First-principles data

At the PW91 level, rock-salt potassium fluoride shows a mean atomic volume of 19.7 Å^3/atom. Experimentally, it has a volume of 19.11 Å³/atom (diffraction). According to DFT-PBEsol, Nb2VN3 (P-6m2, #187) (+3.6% equibiaxial strain in (0001)) has a mean atomic volume of 10.5 Å^3/atom. According to PBEsol+D3(BJ), AsI3 (R-3) (+1% uniaxial strain along [1-100]) has a calculated band gap E_g of 2.08 eV. Experimentally, unstrained AsI3 (R-3) has a band gap of 2.31 eV (90 K, indirect, optical absorption). According to LDA (VWN), AgTlI2 (I4/mcm, #140) (-1% equibiaxial strain in (001)) has a calculated band gap E_g of 1.25 eV. According to DFT-PBEsol, LuInAl2O6 (Cm, #8) has a mean Lu-site bond distance (CN = 6) of 2.189 Å. According to DFT-PBEsol, WZ gallium(III) arsenide (uniaxial strain ε = +3.6% along [0001]) has an energy difference ΔE with respect to the unstrained lattice of 12.24 meV per atom and a uniaxial stress (+ tensile, − compressive) of 4.830 GPa. According to DFT-PBEsol, ErNbMo4 (F-43m, #216) (uniaxial strain ε = +2% along [110]) has a density of states N(E) averaged over approximately E_F ± 0.2 eV of 1.303 states/eV per atom, a spin polarization P close to the Fermi level of -55.47 %, a maximum local spin moment of 2.684 μ_B, an energy difference ΔE with respect to the unstrained lattice of 2.805 meV per atom and a uniaxial stress (+ tensile, − compressive) of 2.732 GPa. According to DFT-PBE, ordered SrZr0.5Ti0.5O3 (P4/mcc, #124) has a mean atomic volume of 13.2 Å^3/atom. At the PBE+D3(BJ) level, HfS2 (hafnium disulphide) (P-3m1, #164) (lattice parameters set to HfSe2 values) shows a G_H of 18.11 GPa, an E_VRH of 40.69 GPa, a C11 of 114.7 GPa, a C12 of 13.84 GPa and a C13 of -2.32 GPa. At the PET-MAD-S 1.6 (machine-learned potential) level, Cs2WF4Cl2 (P4/mmm, #123) (remark: doubtful: it relaxed to a cell whose proportions differ from the given one's by over 8%) shows a formation energy per atom of -1.99 eV atom⁻¹. At the DFT (LDA) level, Rb2CaH2Cl2 (P4/mmm) shows a lowest q = 0 optical phonon frequency ν_opt (minus sign if imaginary) of 43.74 cm-1. According to DFT (r2SCAN), Cu2AlN2I (I-4m2, #119) (remark: doubtful: it includes the strain energy of another functional's geometry) has a formation energy per atom of -0.03 eV atom⁻¹.